{"formula": "intermetallic Zr2PdGa", "sg": "P4/mmm", "xc": "r2SCAN meta-GGA", "calculated E_gap [eV]": 0.00}
{"formula": "indium hafnium sulfide In2HfS3", "sg": "P2_1/m", "xc": "HSE06 hybrid DFT", "calculated E_gap [eV]": 0.13}
{"formula": "Cl7INb3", "sg": "P3m1", "xc": "r²SCAN+rVV10", "calculated E_gap [eV]": 0.49}
{"formula": "magnesium mercury bromide MgHg2Br6", "sg": "C2/m", "xc": "r²SCAN+rVV10", "calculated E_gap [eV]": 2.43}
{"formula": "silver copper nickel fluoride AgCuNiF6", "sg": "P-31c", "xc": "HSE06 hybrid DFT", "calculated E_gap [eV]": 1.18}
{"formula": "potassium thallium lanthanum iodide K2TlLaI6", "sg": "R3", "xc": "r²SCAN+rVV10", "calculated E_gap [eV]": 3.29}
{"formula": "Ca2Gd2MnNiO8", "sg": "Cm", "xc": "HSE06 hybrid DFT", "calculated E_gap [eV]": 2.79}
{"formula": "zirconium platinum oxide Zr3PtO", "sg": "Cmcm", "xc": "r2SCAN meta-GGA", "calculated E_gap [eV]": 0.00}
{"formula": "AgAsMoO6", "sg": "P-31c", "xc": "r2SCAN meta-GGA", "calculated E_gap [eV]": 0.09}
{"formula": "intermetallic LaCuZn2Al", "sg": "Imm2", "xc": "r2SCAN meta-GGA", "calculated E_gap [eV]": 0.00}
{"formula": "gallium vanadium oxide Ga3VO7", "sg": "R3m", "xc": "GW (G0W0 from r²SCAN)", "calculated E_gap [eV]": 5.82}
{"formula": "intermetallic TaNi4Au", "sg": "F-43m", "xc": "r2SCAN meta-GGA", "calculated E_gap [eV]": 0.00}
{"formula": "LaWN3", "sg": "Pmc21", "xc": "HSE06 hybrid DFT", "calculated E_gap [eV]": 1.14, "experiment": "LaWN3 (R3c): band gap = 1.2 eV (powder)"}
{"formula": "intermetallic Y5Pd6", "sg": "Cmmm", "xc": "r2SCAN meta-GGA", "calculated E_gap [eV]": 0.00}
{"formula": "NaScAs2O7", "sg": "C2", "xc": "GW (G0W0 from r²SCAN)", "calculated E_gap [eV]": 6.99}
{"formula": "lithium manganese protactinium oxide Li3Mn4PaO12", "sg": "Im-3", "xc": "HSE06 hybrid DFT", "calculated E_gap [eV]": 2.18}
{"formula": "C10H8FNO2S", "sg": "P-1", "xc": "HSE06 hybrid DFT", "calculated E_gap [eV]": 5.09}
{"formula": "thallium lead plutonium oxide Tl4PbPu3O12", "sg": "Im-3m", "xc": "r2SCAN meta-GGA", "calculated E_gap [eV]": 0.43}
{"formula": "Be2SiO4", "sg": "R-3", "xc": "HSE06 hybrid DFT", "calculated E_gap [eV]": 7.89, "experiment": "band gap = 8.5 eV (single crystal, 300 K, estimate from VUV reflection and luminescence excitation spectra)"}
{"formula": "Ba6BiI5", "sg": "C2/m", "xc": "r²SCAN+rVV10", "calculated E_gap [eV]": 0.00}
{"formula": "Li2Na2SSe", "sg": "P4mm", "xc": "HSE06 hybrid DFT", "calculated E_gap [eV]": 3.71}
{"formula": "AlB2O6Tl", "sg": "R-3", "xc": "HSE06 hybrid DFT", "calculated E_gap [eV]": 4.01}
{"formula": "In2Te2Se", "sg": "Cc", "xc": "HSE06 hybrid DFT", "calculated E_gap [eV]": 1.69}
{"formula": "CdRhTeO6", "sg": "P-31c", "xc": "HSE06 hybrid DFT", "calculated E_gap [eV]": 1.62}